compound  symmetry  system  experiment  functional  remark  volume [Å³ per atom]
post-perovskite MgGeO$_3$  -  -2% (010) biaxial strain  unstrained MgGeO3 (C2/c): volume 10.88 Å³/atom (293 K, diffraction)  rigid-ion Morse (force field)  -  9.1
B2NP  R3m  -  -  GFN1-xTB (tight binding)  -  9.0
lonsdaleite (C)  -  -  volume 5.56 Å³/atom (diffraction)  GGA-PBEsol  -  5.6
SnZnScMg  F$\bar{4}$3m  -  -  GGA-PBEsol  -  19.9
Pt$_3$Co  C2/m  +2.4% (001) biaxial strain  unstrained Pt3Co (Pm-3m): volume 14.06 Å³/atom (diffraction)  GGA-PBEsol  -  14.4
cubic K2TaRuO6  Fm-3m  -  -  TPSS  doubtful  12.5
ZrHf$_4$  I4/m  -  -  SevenNet-l3i5 (machine-learned potential)  -  22.7
β-SeO2  Pmc21  +1.6% biaxial strain in the (001) plane  unstrained SeO2 (P42/mbc): volume 14.65 Å³/atom (173 K, diffraction)  PET-OMat-S+D3(BJ) (machine-learned potential)  -  14.8
Ta2Ti3C2N3  P-6m2  -  -  vdW-DF-cx  -  10.4
SrCuGaN  P4/nmm  -  -  r²SCAN  -  17.2
Sn$_2$Pb$_2$Te$_2$SSe  Cm  -  -  HSE  -  30.7
PdBa$_2$H$_4$  I4/mmm  -  -  vdW-DF-cx  -  17.2
Na2ThBr6  P-31m  -  -  optB88-vdW  -  33.0
Al$_2$PAs  Pmc2$_1$  under uniaxial strain of +1% in the [100] direction  -  PET-OMat-S (machine-learned potential)  -  22.3
AgK$_2$CsO$_2$  I4/mmm  -  -  GGA-PBEsol  -  23.2
NbLaS$_4$  C2/c  -  -  r²SCAN  -  23.6
Si$_3$Ge$_2$Sn  I$\bar{4}$m2  under uniaxial strain of -2.4% in the [001] direction  -  DFT-LDA  -  22.3
MgEu$_3$Se$_2$Te$_2$  R3m  -  -  GGA-PBEsol  -  28.0
Al$_2$In$_2$PSb$_3$  P3m1  -  -  HSE  -  29.7
BaCdOS  P63mc  -  -  SevenNet-l3i5 (machine-learned potential)  -  24.7
GaAl$_3$P$_2$As$_2$  Pmm2  -  -  r²SCAN  -  21.6
Zr2B  R3m  -  -  SevenNet-l3i5 (machine-learned potential)  -  17.1
Li$_6$SbAs  P$\bar{6}$m2  m/n superlattice, m = 1, n = 1  -  PET-OMAD-S (machine-learned potential)  -  17.5
Sn$_2$Zn$_2$LaBa  P$\bar{3}$m1  -  -  HSE  -  29.1